SnHf3Se2S6 in C2/m, No. 12 by r²SCAN+D3(BJ) => density 5.908 g/cm³, mean distance to the nearest neighbour 2.565 Å, lattice constant a 12.69 Å, lattice constant b 7.393 Å, lattice constant c 6.021 Å, β of the conventional cell 90.60 °
orthorhombic NiGe (100), thickness t = 5.3 Å by DFT-PBE => surface energy 1.7 J/m2
NiLiOS in P3m1, No. 156 by BLYP => volume 12 Å³/atom
Ti3ZrN4 in Pm-3m, No. 221 by vdW-DF-cx => density of states within about 0.4 eV of the Fermi level 0.423 states/eV per atom
Li2S in Immm, No. 71, Bi substitutional on S (Bi_S), +3.6% (110) epitaxial strain, dopant fraction 1/8 by HSEsol => theoretical widest gap near the Fermi level 1.622 eV, theoretical gap between filled and empty levels 0.000 eV
PbO-type FeTe, sheet, 1 layer thick by PBE+D3(BJ) => work function 4.2 eV; vs observed: FeTe (P4/nmm): work function = 4.43 eV (film, 10 layers, (001) face, UPS)
Al4Ni3 (001) in C2/m, No. 12, thickness t = 13.5 Å by DFT-PBEsol => work function 4.4 eV
WSnS2TeSe in P3m1, No. 156, neutral Se-site vacancy (V_Se), 24-atom supercell, elemental reference states by PET-OMAD-S (machine-learned potential) (remark: doubtful: it includes the strain energy of another functional's geometry) => formation energy 0.6 eV
CrBr3, sheet by DFT-PBEsol => formation energy -0.9 eV/atom
NiZnGaBi in P3m1 by DFT (LDA) => lattice constant a 4.058 Å, lattice constant c 4.955 Å, density 9.464 g/cm³, mean distance to the nearest neighbour 2.434 Å, shortest distance between two atoms 2.315 Å
Mo4S5Te3 in P3m1, No. 156 by HSEsol => theoretical gap between filled and empty levels 0.144 eV
Cd2Zn2S3Se in Amm2, No. 38 by DFT-r2SCAN => energy of mixing from Zn4S3Se and Cd4S3Se in the Amm2 structure 16.77 meV/atom